DFT results

formula  symmetry  system  observed  theory  remark  result
CuAgGa4As2Te4  C222  at a pressure of 4 GPa  -  PET-MAD-S 1.6 (machine-learned potential)  -  volume 25.2 Å^3/atom
Zr-Cr-Ir compound ZrCrIr6  P4/mmm  -  -  r²SCAN  -  density of electronic states g(E) within roughly 0.2 eV on either side of the Fermi level 0.733 states/eV per atom; spin polarisation of the electronic states near the Fermi level 22.82 %; highest spin moment of any atom 2.371 Bohr magnetons
GeSnC  Ima2  -  -  SOGGA11  doubtful: it includes the strain energy of another functional's geometry  E_form 0.54 eV per atom
pyrite platinum pernitride  -  uniaxially strained by +1.5% along [001]  -  r²SCAN  doubtful  CBM effective mass 0.55 m_e
beta-WB  Cmcm  +2.4% biaxial strain in the (001) plane  unstrained WB (Cmcm): band gap = 0 eV (a metal, no gap)  N12  -  calculated band gap 0.00 eV
Sb4Se2S3  C2/c  -  -  r2SCAN+D3(BJ)  -  volume 30.0 Å^3/atom
Cs6OSe2  P-3m1  -  -  MACE-MPA-0 (machine-learned potential)  -  softest optical mode frequency at q = 0 (negative if unstable) -32.51 1/cm
NaNCO  R3m  at a pressure of 8 GPa  -  CHGNet 0.3.0 (machine-learned potential)  -  softest optical mode frequency at q = 0 (negative if unstable) 162.2 1/cm
Cr-Co-Sn compound CrCo2Sn  Fm-3m  same cell size and shape as CrRh2Sn  -  optB86b-vdW  -  total magnetic moment per atom 1.02 μB/atom
C2I4O2Pt2  C2/c  at a pressure of 1 GPa  -  HSE06+D3(BJ)  -  calculated smallest valence-to-conduction band gap at the same k-point 2.569 eV
tantalum cobalt silicide (Ta2Co3Si)  P63/mmc  -  -  PBEsol  -  E_form -0.57 eV per atom
rubidium palladium hydride (Rb2PdH6)  Fm-3m  -  -  PBEsol  -  direction-averaged hole mass mh (harmonic mean) 3.538 m_e
lithium cobalt chloride (LiCoCl3)  Cmc21  spin-restricted  -  rev-vdW-DF2  -  calculated band gap 0.00 eV
Ru-Pt-Ni compound Ru4PtNi  Pm  -  -  HSEsol  -  calculated band gap 0.00 eV
Pd-Au-Ga compound PdAu6Ga  I4/mmm  -  -  HSE06  -  volume 16.9 Å^3/atom
Au-Sn compound Au3Sn  Fm-3m  -  -  LDA  -  volume 18.4 Å^3/atom
KNCO  R3m  -  -  LDA  -  CBM effective mass 0.65 m_e
AgIn2AsS2  I-4m2  -  -  PET-MAD-S 1.6+D3(BJ) (machine-learned potential)  -  volume 25.4 Å^3/atom
Pd3WSSe4  P3m1  -  -  LDA  -  density of electronic states g(E) within roughly 0.2 eV on either side of the Fermi level 0.527 states/eV per atom
GdAgOSe  P4/nmm  -  -  DSH  -  calculated band gap 2.31 eV
6H-Ba4Ta2O9  P63/m  uniaxially strained by -1.2% along [1-100]  -  r²SCAN  -  softest optical mode frequency at q = 0 (negative if unstable) 37.39 1/cm; average ε∞ 3.636; n_avg (long-wavelength limit, mean over directions) 1.907
calcium zinc germanide (CaZnGe)  P63/mmc  -  -  r²SCAN  -  calculated band gap 0.00 eV
AlIn2GaP3Sb  Pm  biaxially strained by -0.8% in the (001) plane  -  SevenNet-l3i5 (machine-learned potential)  -  strain energy 1.312 meV/atom; average in-plane normal stress (+ tensile, − compressive) -1.038 GPa
TiCo6Ge6  P6/mmm  -  -  optB86b-vdW  doubtful: it includes the strain energy of another functional's geometry  E_form -0.31 eV per atom
LaZnGe  P63/mmc  -  -  PET-OMAD-S (machine-learned potential)  without LO-TO splitting  highest-frequency Γ mode without LO–TO splitting 243 1/cm
barium bismuth oxide (Ba2Bi2O5)  Ima2  -4.5% biaxial strain in (001), no Poisson relaxation  -  HSE06  -  calculated smallest valence-to-conduction band gap at the same k-point 2.016 eV; strain energy 44.20 meV/atom; average in-plane normal stress (+ tensile, − compressive) -8.640 GPa
C15 ZrCo2  Fd-3m  biaxially strained by +0.5% in the (001) plane  -  EAM (force field)  without LO-TO splitting  highest-frequency Γ mode without LO–TO splitting 376 1/cm
MoTaS2Te2  P-6m2  -  -  rev-vdW-DF2  -  E_form -0.72 eV per atom
manganese hafnium fluoride (MnHfF6)  Fm-3m  collinear uudd ordering  -  HSE06  -  total magnetic moment per atom 0.00 μB/atom
C8H6I4  P-1  -  -  HSE06+D3(BJ)  -  calculated band gap 3.42 eV
Ba2VO3H  Immm  -  -  r²SCAN  -  Hill-averaged shear modulus GH 52.82 GPa; VRH-averaged elastic modulus E 134.8 GPa; νH 0.276; vL (polycrystal) 5.353 km s⁻¹; polycrystalline transverse sound velocity 2.978 km s⁻¹; elastic Debye temperature θD 401.1 K
ordered Sn2.5Si0.5C2  Cm  -  -  r²SCAN  -  calculated density 6.178 g cm⁻³; average nearest-neighbour interatomic distance 2.011 angstrom; cell length a 12.00 angstrom; lattice parameter b 3.657 angstrom; cell parameter along the c axis 9.124 angstrom; conventional unit-cell parameter β 116.0 degrees